PBE predicts that a (0001)-oriented slab of Pb (approximately 12 Å thick) has a DOS near E$_{F}$ (about ±0.2 eV) of 0.505 states/eV per atom.
PBE gives SnPtSSe$_{3}$ in Pm, #6 a theoretical minimum direct band gap of 0.489 eV.
PBE gives alpha-NaVO3 in C2/c a volume of 15.0 Å³ per atom. In experiments on NaVO3 (Cc), the volume is 13.74 Å³/atom (diffraction).
RPBE gives a 2D slab of In$_{2}$GaSb$_{3}$Te$_{9}$ (remark: doubtful: it includes the strain energy of another functional's geometry) an E$_{f}$ of -0.17 eV atom⁻¹.
HSE06 predicts that a 2D slab of ZrSnS$_{4}$ in P2/m, #10 (N = 2 layers) has a theoretical minimum direct band gap of 1.788 eV.
LDA gives a neutral Te-on-Ag antisite in KAgTe in P4/nmm (24-atom cell) (remark: doubtful) a total magnetic moment per cell of 0.091 μ_B and a largest local magnetic moment (spin contribution) of 0.028 μ_B.
PBEsol gives cubic double perovskite Sr$_{2}$ScTaO$_{6}$ a compression modulus of 167 GPa.
LDA gives CoNi$_{4}$AlSi$_{4}$ in Cmmm, #65 (remark: doubtful: it includes the strain energy of another functional's geometry) a mixing enthalpy with respect to Cmmm CoNi$_{4}$Al$_{5}$ and Cmmm CoNi$_{4}$Si$_{5}$ of -20.93 meV/atom.